Calculated properties

1. Ca3La2Zn4Te3 in P-3m1: r2SCAN meta-GGA formation enthalpy -1.11 eV/atom
2. SrPt$_2$Si$_2$ in I4/mmm: r2SCAN meta-GGA formation enthalpy -0.91 eV/atom
3. KNaBi$_2$ in P2$_1$/c: r2SCAN+rVV10 formation enthalpy -0.41 eV/atom
4. Au$_2$PbSb in Pmc2$_1$: DFT (PBEsol) formation enthalpy -0.05 eV/atom
5. CsSnIBr$_2$ in Pmc2$_1$: r2SCAN meta-GGA formation enthalpy -1.26 eV/atom
6. neodymium tribromide (NdBr$_3$) in R$\bar{3}$: r2SCAN+rVV10 formation enthalpy -2.10 eV/atom; vs measured: NdBr3 (Cmcm): formation enthalpy = -873.4 kJ/mol, or -2.263 eV/atom (powder, 298.15 K, solution calorimetry in HCl)
7. L12 TiPt3 in Pm-3m: r2SCAN meta-GGA formation enthalpy -0.92 eV/atom
8. hexagonal antiperovskite Ba$_3$SbN in P6$_3$/mmc: r2SCAN+rVV10 formation enthalpy -1.13 eV/atom
9. ZrTa$_4$H$_5$ in Cccm: r2SCAN meta-GGA formation enthalpy -0.26 eV/atom
10. Mo4C3 in P-6m2: r2SCAN meta-GGA formation enthalpy 0.15 eV/atom
11. LiSrGe$_2$ in Pnma: r2SCAN+rVV10 formation enthalpy -0.62 eV/atom
12. Ga$_6$Al in R$\bar{3}$m: r2SCAN+rVV10 formation enthalpy 0.11 eV/atom
13. Ac$_3$RuIr$_2$Sn$_3$ in P$\bar{6}$2m: r2SCAN meta-GGA formation enthalpy -0.68 eV/atom
14. IrPt$_2$B$_3$ in P$\bar{6}$m2: r2SCAN meta-GGA formation enthalpy -0.07 eV/atom
15. Na2SnOTe in Immm: optB86b-vdW formation enthalpy -0.98 eV/atom
16. Hg(SCN)Cl in Pnma: r2SCAN+rVV10 formation enthalpy -0.07 eV/atom
17. KNa$_2$B$_3$O$_6$ in C2/c: r2SCAN meta-GGA formation enthalpy -2.43 eV/atom
18. scheelite-type BaMoO4 in I41/a: HSE06 hybrid DFT formation enthalpy -2.58 eV/atom; vs measured: formation enthalpy = -373.8 kcal/mol (298 K)
19. mercuric tungstate (HgWO$_4$) in C2/c: HSE06 hybrid DFT formation enthalpy -1.54 eV/atom; vs measured: formation enthalpy = -937 kJ/mol (298 K)
20. Li$_2$Cd$_3$SiSb$_4$ in I$\bar{4}$2m: r2SCAN meta-GGA formation enthalpy -0.26 eV/atom
21. Nb$_2$BS$_2$ in R$\bar{3}$m: r2SCAN+D3 formation enthalpy -0.90 eV/atom
22. ReBeB$_2$ in P$\bar{6}$m2: r2SCAN meta-GGA formation enthalpy -0.20 eV/atom
23. Al$_3$VO$_7$ in R3: r2SCAN meta-GGA formation enthalpy -3.00 eV/atom
24. HgHSO$_4$ in P2$_1$/c: HSE06+D3 formation enthalpy -1.12 eV/atom
25. Zn(ClO$_2$)$_2$ in P$\bar{1}$: r2SCAN meta-GGA formation enthalpy -0.26 eV/atom
26. SrPd$_2$Ga in R$\bar{3}$m: DFT (PBEsol) formation enthalpy -0.69 eV/atom
27. Ba$_3$UO$_6$ in P2$_1$/c: r2SCAN meta-GGA formation enthalpy -3.29 eV/atom; vs measured: Ba3UO6 (phase not stated): formation enthalpy = -3210.4 kJ/mol (298.15 K, solution calorimetry)
28. Mg$_2$HfRu$_2$ in I4/mmm: r2SCAN meta-GGA formation enthalpy -0.33 eV/atom
29. calcium dichloride (CaCl$_2$) in P4$_2$/nmc: r2SCAN+rVV10 formation enthalpy -2.77 eV/atom; vs measured: CaCl2 (Pnnm): formation enthalpy = -795.8 kJ/mol
30. Y$_3$Ni$_2$ in R$\bar{3}$: r2SCAN meta-GGA formation enthalpy -0.28 eV/atom
31. La$_2$TaON$_3$ in I4mm: r2SCAN meta-GGA formation enthalpy -2.11 eV/atom
32. AgCdF3 in R3c: r2SCAN meta-GGA formation enthalpy -1.92 eV/atom